Computed values

When wurtzite GaN in P63mc (+4.5% shear strain between [1-100] and [11-20]) is calculated with r²SCAN, the E_strain is 8.271 meV/atom and the shearing stress (τ) is 5.179 GPa.

In experiments on CdP2 (phase not stated), the band gap is 2.02 eV. We ran EV93 on orthorhombic cadmium diphosphide and found that its calculated VBM–CBM gap is 1.75 eV.

We ran r²SCAN on Ba3Ca in P-6m2, #187 and found that its DOS near EF (about ±0.2 eV) is 1.485 states/eV per atom, its direction-averaged ωp is 1.914 eV, its ħω_p,ab is 1.893 eV, its bare c-axis plasma frequency ωp,c is 1.955 eV, its ρ0λ averaged over transport directions is 34.90 10⁻¹⁶ Ω m² and its bulk resistivity × MFP, basal plane is 36.83 10⁻¹⁶ Ω m².

In experiments on C2CuK (P42/mmc), the highest zone-centre phonon is 1959 cm⁻¹ (powder, Raman). When C2CuK in P4_2/mmc, #131 is calculated with PET-OMat-S (machine-learned potential) (remark: without LO-TO splitting), the maximum zone-center phonon frequency (no LO-TO splitting) is 1979 1/cm.

We ran r²SCAN on Cu2HfRh4Zr5 in I4mm, #107 and found that its calculated VBM–CBM gap is 0.00 eV.

We ran SevenNet-l3i5 (machine-learned potential) on CaLa2OPt in P4/mmm, #123 and found that its second-order elastic constant C44 is 17.03 GPa, its Poisson's ratio (Voigt–Reuss–Hill average) is 0.369, its isotropic aggregate VP is 3.440 km s⁻¹, its aggregate shear-wave velocity VS is 1.570 km s⁻¹ and its elastic-constant Debye temperature TD is 183.4 K.

We ran r²SCAN on N6TiW5 in P3m1, #156 and found that its DOS near EF (about ±0.4 eV) is 0.556 states/eV per atom.

When InAl2GaP2Sb2 in Pm is calculated with HSE06, the isotropic aggregate VP is 5.097 km s⁻¹, the aggregate shear-wave velocity VS is 2.887 km s⁻¹ and the elastic-constant Debye temperature TD is 323.4 K.

We ran PBEsol on Al2SSeTe in Cc, #9 and found that its ΔHf is -0.73 eV/atom.

We ran r²SCAN on Ag2HgSnTe4 in I-42m, #121 and found that its ΔHf is -0.18 eV/atom.

When B19 TiPd in Pmma (+3.38% shear strain between [001] and [100]) is calculated with r²SCAN, the lowest zone-center optical phonon frequency (negative if imaginary) is 78.84 1/cm.

We ran r²SCAN+D3(BJ) on BaO6SSe in R3, #146 (+1.6% biaxial strain parallel to (0001)) and found that its calculated Eg^dir is 4.306 eV.